Computed values

When rhombohedral SnCd₃SSe₃ in R3m (under 1 GPa) is calculated with SevenNet-l3i5 (machine-learned potential), the average volume per atom is 24 Å³ per atom.

When Pb3SnSe2Te2 in R3m is calculated with PET-MAD-S 1.6 (machine-learned potential), the average volume per atom is 32 Å³ per atom.

We ran vdW-DF-cx on LaY3Sb2Se2 in Pm and found that its average volume per atom is 27 Å³ per atom.

We ran mBEEF on tetragonal MgCdS₂ in P-4m2 and found that its average volume per atom is 24 Å³ per atom.

We ran PBEsol on tetragonal PdNi₂Ga in P4/mmm ((110)-plane biaxial strain: +0.8%) and found that its average volume per atom is 12 Å³ per atom.

We ran r2SCAN on orthorhombic LaZn₄In in Cmmm and found that its average volume per atom is 19 Å³ per atom.

We ran r2SCAN on tetragonal SrTi₂C₂ in I4/mmm and found that its average volume per atom is 17 Å³ per atom.

We ran PET-MAD-S 1.6 (machine-learned potential) on cubic ZrSi₇ in Fm-3m and found that its average volume per atom is 15 Å³ per atom.

We ran PET-OMat-S (machine-learned potential) on monoclinic InAl₂GaPSb₃ in Cm and found that its average volume per atom is 29 Å³ per atom.

When monoclinic HfMo₃SSe₅Te₂ in Pm is calculated with r²SCAN+rVV10, the average volume per atom is 22 Å³ per atom.

When rhombohedral SnSi₃CGe₃ in R3m is calculated with MACE-MPA-0 (machine-learned potential), the average volume per atom is 20 Å³ per atom.

As measured, AgAlSe2 (I-42d) at ambient pressure has a volume of 23.83 Å³/atom (diffraction). We ran PBEsol+D3(BJ) on chalcopyrite AgAlSe₂ in I-42d (under 0.5 GPa) and found that its average volume per atom is 23 Å³ per atom.

When Ag4Zn2Ga in Cmmm is calculated with PET-OMat-S (machine-learned potential), the average volume per atom is 18 Å³ per atom.

We ran PET-MAD-S 1.6+D3(BJ) (machine-learned potential) on double perovskite Ba₂MgMoO₆ and found that its average volume per atom is 13 Å³ per atom.

When PbCd2Se3 in Imm2 is calculated with MS1, the average volume per atom is 32 Å³ per atom.

When TaPd2Ni in P4/mmm is calculated with HSE06, the average volume per atom is 14 Å³ per atom.

When trigonal SiSn in P3m1 is calculated with HSE06, the average volume per atom is 27 Å³ per atom.

When unstrained Si (Ia-3) is measured, the volume is 18.26 Å³/atom (diffraction). When Si in Ia-3 (+1% biaxial strain in the (111) plane) is calculated with LAK, the average volume per atom is 19 Å³ per atom.

When W3Mo6MnCr2 in Imm2 is calculated with PBEsol, the average volume per atom is 14 Å³ per atom.

When Ba2CaZn3O3S3 in R3 (-1.5% biaxial strain in the (0001) plane) is calculated with r2SCAN, the average volume per atom is 20 Å³ per atom.

We ran r²SCAN+rVV10 on monoclinic SnBr₂ in C2/m (under 2 GPa) and found that its average volume per atom is 29 Å³ per atom.

We ran r²SCAN+rVV10+SOC on tetragonal CsPb₂F₅ in I4/mmm and found that its average volume per atom is 19 Å³ per atom.

We ran r2SCAN on rhombohedral NaSnCl₃ in R3c and found that its average volume per atom is 30 Å³ per atom.

As measured, Ca3GeO (Pm-3m) has a volume of 21.14 Å³/atom (diffraction). When orthorhombic Ca₃GeO in Imma is calculated with r2SCAN, the average volume per atom is 21 Å³ per atom.